| crystal | symmetry | system | functional | remark | result | measured |
|---|---|---|---|---|---|---|
| defect chalcopyrite MnGa₂S₄ | - | - | MACE-MPA-0 (machine-learned potential) | - | V/N 22.3 Å3/atom | MnGa2S4 (C2/c): volume = 20.77 Å³/atom (diffraction) |
| MoTaS₂Se₂ | P-6m2 | - | PBE+D3(BJ) | - | V/N 19.2 Å3/atom | - |
| SrCN₂ | R-3m | in the CaCN₂ lattice | optB88-vdW | - | harmonic average of the effective mass of holes over crystal directions 0.726 mₑ | - |
| ordered Sc₀.₆In₀.₄N | C2/m | [001] axis strained uniaxially by -0.5% | DFT-PBEsol | doubtful: the differences between the cells may be largely numerical noise or rounding | CBM effective mass 0.51 mₑ | - |
| B2 TiRu | Pm-3m | at 2 GPa | DFT-PBEsol | - | mean density of states in a window of roughly ±0.2 eV centred on EF 0.263 states/eV per atom; average Fermi velocity 6.976 10⁵ m/s; Tm 2567 K | TiRu (CsCl, Pm-3m) at ambient pressure: melting point = 2403 K (congruent) |
| SnHfO₄ | Cmmm | - | PET-OMat-S (machine-learned potential) | - | V/N 12.7 Å3/atom | - |
| CoFeSe2 | P-4m2 | on the lattice of MnFeSe2 | rev-vdW-DF2 | doubtful | mean density of states in a window of roughly ±0.2 eV centred on EF 0.580 states/eV per atom; average Fermi velocity 3.019 10⁵ m/s | - |
| SmY | P4/mmm | - | PET-OMat-S (machine-learned potential) | - | ΔHf 0.01 eV/atom | - |
| ZrTi3Mo4Si8 | C2 | -0.75% uniaxial strain along [100] | DFT-PBEsol | - | V/N 14.9 Å3/atom | - |
| Mg2CaSn2S5 | I4/mmm | - | SevenNet-0 (machine-learned potential) | - | elastic constant C44 8.94 GPa; Poisson's ratio νH in the Hill approximation 0.355; aggregate compressional wave velocity VP 4.722 km/s; isotropic aggregate VS 2.237 km/s; θD^el 265.8 K | - |
| CdSnO₂ | P4mm | at 3 GPa | LDA (VWN) | - | calculated Eg 0.20 eV | - |
| ordered Sn₀.₅Ge₀.₅Se₀.₅Te₀.₅ | R3m | - | rev-vdW-DF2 | - | V/N 27.6 Å3/atom | - |